When monoclinic hafnium tetrafluoride is calculated with r²SCAN (remark: without LO-TO splitting), the highest zone-center phonon is 679 cm-1.

When LiMgPS4 (I-4, no. 82) is calculated with r²SCAN (remark: without LO-TO splitting), the highest zone-center phonon is 555 cm-1.

Measurements on BaCO3 (Pnma) find a highest zone-centre phonon of 1520 cm⁻¹ (unpolarised Raman). We ran r²SCAN on barium carbonate (P6_3mc, no. 186) (remark: without LO-TO splitting) and found that its highest zone-center phonon is 1445 cm-1.

We ran r2SCAN+rVV10 on CuBC4N4 (P-43m) (remark: without LO-TO splitting) and found that its highest zone-center phonon is 2317 cm-1.

We ran r²SCAN on barium samarium tantalate (I4/m, no. 87) (remark: without LO-TO splitting) and found that its highest zone-center phonon is 808 cm-1.

When PbGeBr2Cl2 (Pm, no. 6) is calculated with r2SCAN+rVV10 (remark: without LO-TO splitting), the highest zone-center phonon is 251 cm-1.

We ran r²SCAN on orthorhombic sodium hydroxide (remark: without LO-TO splitting) and found that its highest zone-center phonon is 3771 cm-1.

When Tl3InCl4 (Pmm2, no. 25) is calculated with r2SCAN+rVV10 (remark: without LO-TO splitting), the highest zone-center phonon is 189 cm-1.

When SrAcAlO4 (C2/m, no. 12) is calculated with r²SCAN (remark: without LO-TO splitting), the highest zone-center phonon is 645 cm-1.

We ran r²SCAN on Na2TiO3 (C2/m, no. 12) (remark: without LO-TO splitting) and found that its highest zone-center phonon is 795 cm-1.

When mercury(II) oxide (C2/c, no. 15) is calculated with r2SCAN+rVV10 (remark: without LO-TO splitting), the highest zone-center phonon is 577 cm-1.

We ran r²SCAN on MgSc2O4 (R3m) (remark: without LO-TO splitting) and found that its highest zone-center phonon is 681 cm-1.

When K2Na(BF4)3 (P2_13, no. 198) is calculated with r2SCAN+rVV10 (remark: without LO-TO splitting), the highest zone-center phonon is 1148 cm-1.

When SrZrN2 (R-3m, no. 166) is calculated with r2SCAN+rVV10 (remark: without LO-TO splitting), the highest zone-center phonon is 603 cm-1.

We ran r²SCAN on GaSiO2(PO4) (P1) (remark: without LO-TO splitting) and found that its highest zone-center phonon is 1155 cm-1.

We ran r2SCAN+rVV10 on Ge2TeI2 (P-3m1) (remark: without LO-TO splitting) and found that its highest zone-center phonon is 178 cm-1.